With PBE, we obtain for cubic TiTaRuCu [F-43m, No. 216] (-2.4% (001) biaxial strain) a density of electronic states g(E) within roughly 0.2 eV on either side of the Fermi level of 0.829 states/eV per atom, a mean Fermi speed of 2.454 10⁵ m/s, a strain-induced change in total energy of 1.862 meV/atom and an average in-plane stress (tensile positive) of -0.552 GPa.
With MS2, we obtain for Ge2SbGaTe5 [P3m1] (+1.5% biaxial strain in the (0001) plane) (remark: doubtful) a density of electronic states g(E) within roughly 0.2 eV on either side of the Fermi level of 0.231 states/eV per atom.
With PBE+D4, we obtain for tetragonal CuInO2 [P4mm, No. 99] (P = 8 GPa) a density of electronic states g(E) within roughly 0.2 eV on either side of the Fermi level of 0.267 states/eV per atom.
Calculations on monoclinic Ni4Cd3Ge3 [P2/m, No. 10] (P = 15 GPa) with PBE yield a density of electronic states g(E) within roughly 0.2 eV on either side of the Fermi level of 0.314 states/eV per atom.
Calculations on monoclinic In6Sn [C2/m, No. 12] (-0.75% (001) biaxial strain) with PBE (remark: doubtful: the k-mesh, or the interpolation on it, may be too coarse) yield a density of electronic states g(E) within roughly 0.2 eV on either side of the Fermi level of 0.438 states/eV per atom.
With rev-vdW-DF2, we obtain for 1T-PtSe2 [P-3m1, No. 164] a density of electronic states g(E) within roughly 0.2 eV on either side of the Fermi level of 0.248 states/eV per atom.
Calculations on cubic NbCo2 [Fd-3m, No. 227] with revTPSS yield a density of electronic states g(E) within roughly 0.2 eV on either side of the Fermi level of 1.559 states/eV per atom.
Calculations on hexagonal TiMoSe4 [P-6m2, No. 187] (uniaxially strained by +2% along [0001], zero transverse strain) with PBE+rVV10L (remark: doubtful) yield a density of electronic states g(E) within roughly 0.2 eV on either side of the Fermi level of 0.229 states/eV per atom.
With r²SCAN, we obtain for rhombohedral IrCu6Al [R-3m, No. 166] (-3% (0001) biaxial strain) a density of electronic states g(E) within roughly 0.2 eV on either side of the Fermi level of 0.474 states/eV per atom, a strain-induced change in total energy of 24.99 meV/atom and an average in-plane stress (tensile positive) of -11.04 GPa.
With PBE, we obtain for a sheet of Sn2VSe6 a density of electronic states g(E) within roughly 0.2 eV on either side of the Fermi level of 0.490 states/eV per atom, a spin polarization near the Fermi level of 52.95 % and a maximum site-projected spin moment of 1.087 μB.
Calculations on tetragonal TaNb2W4Al [P4/mmm, No. 123] with r²SCAN yield a density of electronic states g(E) within roughly 0.2 eV on either side of the Fermi level of 0.775 states/eV per atom.
Calculations on AuAg2In2 [Aea2] with PBEsol (remark: doubtful) yield a density of electronic states g(E) within roughly 0.2 eV on either side of the Fermi level of 0.377 states/eV per atom.
Calculations on trigonal NbReS2Se2 [P3m1, No. 156] with LDA yield a density of electronic states g(E) within roughly 0.2 eV on either side of the Fermi level of 0.747 states/eV per atom.
Calculations on InBP2 [R3m] (+1.2% biaxial strain in the (0001) plane) with PBEsol yield a density of electronic states g(E) within roughly 0.2 eV on either side of the Fermi level of 0.060 states/eV per atom, a strain-induced change in total energy of 2.044 meV/atom and an average in-plane stress (tensile positive) of 1.688 GPa.
With PBE, we obtain for hexagonal Li6CTe [P-6m2, No. 187] a density of electronic states g(E) within roughly 0.2 eV on either side of the Fermi level of 0.109 states/eV per atom, a stiffness matrix element C11 of 5.12 GPa, a stiffness matrix element C12 of 87.79 GPa, a stiffness matrix element C13 of 1.31 GPa, a stiffness matrix element C33 of 76.48 GPa and a stiffness matrix element C44 of 6.56 GPa.
With PBEsol, we obtain for GdN [Fm-3m] (at 12 GPa) a density of electronic states g(E) within roughly 0.2 eV on either side of the Fermi level of 0.083 states/eV per atom, a spin polarization near the Fermi level of 50.17 % and a maximum site-projected spin moment of 6.806 μB. In the lab, GdN (Fm-3m) shows an ordered moment of 7 μB (film, 79.4 nm, for Gd, SQUID saturation magnetisation).
With PBEsol, we obtain for cubic MgLi [Pm-3m, No. 221] (at the lattice parameters of MgAg) a density of electronic states g(E) within roughly 0.2 eV on either side of the Fermi level of 0.393 states/eV per atom, a mean Fermi speed of 9.278 10⁵ m/s, a Hill shear modulus of 22.60 GPa, a Young's modulus (Voigt–Reuss–Hill average) of 57.00 GPa, a stiffness matrix element C11 of 55.03 GPa and a stiffness matrix element C12 of 32.14 GPa.
With r²SCAN, we obtain for orthorhombic Ni3Ag2CuSn2 [Pmm2, No. 25] (+1% (001) biaxial strain) a density of electronic states g(E) within roughly 0.2 eV on either side of the Fermi level of 0.489 states/eV per atom, a strain-induced change in total energy of 0.518 meV/atom and an average in-plane stress (tensile positive) of 0.577 GPa.
With PW91, we obtain for orthorhombic W3Nb [Cmmm, No. 65] a density of electronic states g(E) within roughly 0.2 eV on either side of the Fermi level of 0.410 states/eV per atom and a mean Fermi speed of 7.304 10⁵ m/s.
With r²SCAN, we obtain for tetragonal ordered Al0.5In0.5 [P4/mmm, No. 123] a density of electronic states g(E) within roughly 0.2 eV on either side of the Fermi level of 0.403 states/eV per atom and a mean Fermi speed of 15.39 10⁵ m/s.
With PBE, we obtain for CsCl-type RuSi [Pm-3m] (remark: doubtful) a density of electronic states g(E) within roughly 0.2 eV on either side of the Fermi level of 0.117 states/eV per atom.
Calculations on tetragonal TiNbO4 [I-4m2, No. 119] with PBEsol yield a density of electronic states g(E) within roughly 0.2 eV on either side of the Fermi level of 0.604 states/eV per atom, a spin polarization near the Fermi level of 69.14 % and a maximum site-projected spin moment of 0.445 μB.
Calculations on MoTaC2 [P-3m1] with PBEsol yield a density of electronic states g(E) within roughly 0.2 eV on either side of the Fermi level of 0.567 states/eV per atom, a mean Fermi speed of 3.918 10⁵ m/s, a direction-averaged ω_p of 4.965 eV, a Drude plasma frequency for light polarized in the basal plane of 5.041 eV, a ħω_p,c of 4.810 eV and a ρ_0λ averaged over transport directions of 8.936 10⁻¹⁶ Ω m².
Calculations on tetragonal LaPd2Ge2 [I4/mmm, No. 139] (P = 8 GPa) with revTPSS yield a density of electronic states g(E) within roughly 0.2 eV on either side of the Fermi level of 0.518 states/eV per atom.
Calculations on VNbTa2Si2 [Amm2] (at 6 GPa) with optB88-vdW yield a density of electronic states g(E) within roughly 0.2 eV on either side of the Fermi level of 0.509 states/eV per atom.
With PBEsol, we obtain for orthorhombic TiB [Pnma, No. 62] (shear strain of +2.25% between the [001] and [010] directions) a density of electronic states g(E) within roughly 0.2 eV on either side of the Fermi level of 0.500 states/eV per atom, a strain-induced change in total energy of 3.369 meV/atom and a shear stress τ of 4.614 GPa.
Calculations on tetragonal ZrNbCN [P4/mmm, No. 123] with r²SCAN yield a density of electronic states g(E) within roughly 0.2 eV on either side of the Fermi level of 0.371 states/eV per atom, a mean Fermi speed of 7.664 10⁵ m/s, a Hill shear modulus of 177.2 GPa, a Young's modulus (Voigt–Reuss–Hill average) of 439.1 GPa, a stiffness matrix element C11 of 530.1 GPa and a stiffness matrix element C12 of 216.4 GPa.
Calculations on orthorhombic TaWC2 [Pmm2, No. 25] (+2% (001) biaxial strain) with r²SCAN yield a density of electronic states g(E) within roughly 0.2 eV on either side of the Fermi level of 0.613 states/eV per atom, a mean Fermi speed of 3.753 10⁵ m/s, a strain-induced change in total energy of 19.53 meV/atom and an average in-plane stress (tensile positive) of 14.06 GPa.
Calculations on RuNi2Al6 [P-3m1] with LAK yield a density of electronic states g(E) within roughly 0.2 eV on either side of the Fermi level of 0.489 states/eV per atom.
Calculations on trigonal SrAl2Si2 [P-3m1, No. 164] (P = 6 GPa) with PBE yield a density of electronic states g(E) within roughly 0.2 eV on either side of the Fermi level of 0.142 states/eV per atom.
Calculations on orthorhombic ordered Hf0.5Ti0.5B [Pmc21, No. 26] (uniaxially strained by +2% along [100]) with LDA yield a density of electronic states g(E) within roughly 0.2 eV on either side of the Fermi level of 0.514 states/eV per atom.
Calculations on monoclinic Th3B2C3 [P2/m, No. 10] (uniaxially strained by -2% along [001]) with PBEsol yield a density of electronic states g(E) within roughly 0.2 eV on either side of the Fermi level of 0.378 states/eV per atom, a strain-induced change in total energy of 6.951 meV/atom and a longitudinal stress in uniaxial tension (+) or compression (−) of -7.261 GPa.